Simulation summary

crystal & symmetry & system & method & remark & result & lab value \\
\hline
rhombohedral ordered Sr0.5Ca0.5F & R-3m, #166 & O at the F position, 25% O-doped & OFR2 & doubtful: the average over energy may be far from the value at the Fermi level itself, and can even change the other way & density of states within about 0.4 eV of the Fermi level 0.257 states/eV per atom & - \\
thortveitite (Sc2Si2O7) & - & - & optB88-vdW & - & computed widest gap near the Fermi level 4.347 eV; computed gap between filled and empty levels 4.347 eV & - \\
monoclinic In5As3S3 & Pm, #6 & Sn at the In position (next to 4 As), 1 in every 15 substituted & r²SCAN & - & lattice constant a 4.214 Å; lattice constant b 12.57 Å; lattice constant c 6.016 Å; mean distance from the doped site to its 4 nearest neighbours 2.665 Å; change in volume per atom 1.190 % & - \\
monoclinic Nb2WMo6 & C2/m, #12 & (001)-oriented surface, d_slab = 9.8 Å & HSE06 & - & work function 3.67 eV & - \\
tetragonal RuCo2Cu & P4/mmm, #123 & - & LDA & - & density of states within about 0.4 eV of the Fermi level 1.438 states/eV per atom; spin polarisation near the Fermi level -31.62 %; largest spin moment on one atom 1.628 μB & - \\
tetragonal Sc3Ni2Ga & P4/mmm, #123 & - & PBEsol & - & bulk modulus 107 GPa & - \\
RuH & Fm-3m & (110) surface, 5.6 Å film & r2SCAN+SOC & - & work function 4.43 eV & - \\
rhombohedral Ir & R-3m, #166 & (0001)-oriented surface, d_slab = 13.3 Å & r2SCAN+SOC & - & density of states within about 0.2 eV of the Fermi level 1.153 states/eV per atom & - \\
tetragonal SrRhNiSb2 & P4/nmm, #129 & (100)-oriented surface, d_slab = 8.9 Å & r²SCAN & - & work function 3.87 eV & - \\
monoclinic Ag2Te2Se & C2/m, #12 & - & PBEsol & without LO-TO splitting & highest zone-center phonon 167 cm⁻¹ & - \\
monoclinic Hf2Zr2Ta3NbSn4 & C2, #5 & - & r2SCAN+D3(BJ)-ATM & - & density of states within about 0.4 eV of the Fermi level 0.505 states/eV per atom & - \\
orthorhombic ordered BaSn0.5Ge0.5 & Amm2, #38 & (010)-oriented surface, d_slab = 5.2 Å & PBEsol & - & surface energy 0.61 J/m² & - \\
tetragonal Nb4VMn5 & P4/mmm, #123 & (110)-oriented surface, d_slab = 8.5 Å & r2SCAN+rVV10 & doubtful & work function 4.52 eV & - \\
cubic NbIr3 & Pm-3m, #221 & Ta at the Ir position, 1 in every 24 substituted & HSE06 & - & density of states within about 0.4 eV of the Fermi level 0.297 states/eV per atom & - \\
V2Rh3 & Immm & (010) surface, 3.6 Å film & r²SCAN & - & work function 4.36 eV & - \\
trigonal MgCdZnSe3 & P3m1, #156 & (11-20)-oriented surface, d_slab = 10.4 Å & HISS & doubtful: it includes the strain energy of another functional's geometry & surface energy 0.40 J/m² & - \\
LiSrBi & P4/nmm & - & PET-OMAD-S (machine-learned potential) & - & elastic constant C44 22.01 GPa; Poisson's ratio (Hill average) 0.219; longitudinal speed of sound in a polycrystal 3.175 km/s; transverse speed of sound in a polycrystal 1.905 km/s; elastic Debye temperature 205.5 K & - \\
ilmenite-type MgGeO3 & R-3 & - & evGW@r2SCAN & - & computed widest gap near the Fermi level 7.356 eV; computed gap between filled and empty levels 7.356 eV & MgGeO3 (Pbca): optical gap = 5.68 eV (polycrystal, 295 K, diffuse reflectance) \\
orthorhombic AgBiSF2 & Cmcm, #63 & (100)-oriented surface, d_slab = 7.6 Å & HSE06 & - & computed band gap 3.94 eV & - \\
HgZn3Se2Te2 & P3m1 & - & LDA & - & computed gap between filled and empty levels 0.000 eV & - \\
monoclinic NaRuPb2O6 & P2_1/c, #14 & (001)-oriented surface, d_slab = 16.1 Å & r²SCAN & - & surface energy 0.65 J/m² & - \\
monoclinic SnTiNb2S8 & C2, #5 & - & rVV10 & - & density of states within about 0.4 eV of the Fermi level 0.421 states/eV per atom & - \\
Mo2SSe2Te & - & P substituting for Se (site 2 of 2) in a sheet, 1 in 12 & r²SCAN & - & lattice constant a 3.343 Å; lattice constant b 5.780 Å; height between the outermost atoms 3.590 Å; mean distance from the doped site to its 3 nearest neighbours 2.395 Å; change in area per atom 0.205 % & - \\
triclinic TiNb5C2N4 & P1, #1 & O at the C position (next to 6 Nb), 1 in every 8 substituted & r2SCAN+D3(BJ)-ATM & doubtful: it includes the strain energy of another functional's geometry & substitution energy -2.76 eV & - \\
tetragonal CrCoPt2 & P4/mmm, #123 & - & HSE06 & doubtful & shear modulus (Hill average) 68.41 GPa; Young's modulus (Hill average) 178.2 GPa; elastic constant C11 226.2 GPa; elastic constant C12 120.9 GPa; elastic constant C13 108.4 GPa; elastic constant C33 225.2 GPa & - \\
cubic NaYCo4O8 & F-43m, #216 & Mn at the Co position, 1 in every 8 substituted & PBEsol & - & net spin moment of the cell 2.003 μB; largest spin moment on one atom 2.335 μB & - \\
tetragonal FeZn & P4/mmm, #123 & (110)-oriented surface, d_slab = 7.1 Å & r2SCAN+rVV10 & - & computed band gap 0.00 eV & - \\
orthorhombic Ba2Mg2AsPO & Cmcm, #63 & - & LDA & doubtful: it includes the strain energy of another functional's geometry & energy of mixing from Ba2Mg2As2O and Ba2Mg2P2O in the I4/mmm structure 3.047 meV/atom & - \\
monoclinic Ge5Si & C2, #5 & - & HSE06 & - & computed widest gap near the Fermi level 1.130 eV; computed gap between filled and empty levels 1.130 eV & - \\
hexagonal La2AgSi3 & P-6m2, #187 & neutral O interstitial defect, 24-atom supercell, referenced to the pure elements & HSE06 & doubtful: it includes the strain energy of another functional's geometry & formation energy -3.54 eV & - \\
orthorhombic YScO3 & Pnma, #62 & - & r²SCAN & - & formation energy -3.87 eV per atom & - \\
Sc2Ti2Sn2O & I4/mmm & - & MACE-MPA-0 (machine-learned potential) & - & shear modulus (Hill average) 48.87 GPa; Young's modulus (Hill average) 125.0 GPa; elastic constant C11 150.2 GPa; elastic constant C12 72.43 GPa; elastic constant C13 53.99 GPa; elastic constant C33 188.8 GPa & - \\